Calculated properties

MoNi₈ in I4/mmm, (100) slab, 14.9 Å thick film | HSE06 | calculated VBM–CBM gap: 0.00 eV
InSbTe₂ in R-3m | PBEsol | C33: 47.97 GPa | C44: 43.11 GPa | Poisson's ratio (Hill): 0.260
W₅MoN₆ in P3m1, neutral point defect Vac_N (site 3 of 6), supercell size: 48 atoms | HSE03 | density of states within about 0.4 eV of the Fermi energy: 0.582 states/eV per atom
Mg₃Hf₂TiN₆ in C2/m, (100) slab, 6.6 Å thick film | PBEsol | electron affinity χ: 3.17 eV
Co₄In₄Sn₂BiSb in Pm | r2SCAN | ΔH_f: 0.11 eV per atom
BiSbSe2Te in R3m | r2SCAN+D3(BJ) | average volume per atom: 29.8 Å³/atom
ordered LiZn₀.₅Cd₀.₅As in P-4m2 | r2SCAN | incompressibility: 56 GPa
Na₂CrF₄ in P2₁/c | HSE06 | unit cell dimension a: 3.383 Å | b: 9.515 Å | c lattice constant: 5.681 Å | ρ_calc: 3.165 g/cc | ⟨d_NN⟩: 2.068 Å | conventional unit-cell parameter β: 93.61 ° [measured: a = 3.348 Å (single crystal, single-crystal X-ray diffraction, on the paper's own axes)]
L12 TiPd₃, point defect Cd_Pd, on 1 of 24 sublattice sites | r2SCAN | substitutional energy: 1.59 eV
ZnIn6GeN8 in Pm, Al substituting for In (site 6 of 6), 1 in 12 | vdW-DF3-opt2 (remark: doubtful: it includes the strain energy of another functional's geometry) | substitutional energy: -2.89 eV
Mg4RhAg in P4/mmm, Li substituting for Ag, 1 in 4 | PBEsol (remark: doubtful) | substitutional energy: 0.33 eV
CsLuTe2 in R-3m | EV93 | average electron effective mass: 0.46 mₑ
PtNi₄Cu₄ in I4/mmm, (110) slab, 10.7 Å thick film | PET-OMat-S (machine-learned potential) | specific surface energy: 1.93 J m⁻²
Mn3ZnF8 in C222, neutral F vacancy (site 2 of 3), 36-atom cell | r2SCAN (remark: not the ground state) | net spin magnetisation per cell: 44 Bohr magnetons | maximum spin magnetic moment on a single atom: 4.456 Bohr magnetons
MgGaNO in Pca2₁, (100) slab, 11.2 Å thick film | SOGGA | electron affinity χ: 3.34 eV
Mg₃Au₂In in P4/mmm, (101) slab, 12.5 Å thick film | HSE03+SOC | work function: 3.94 eV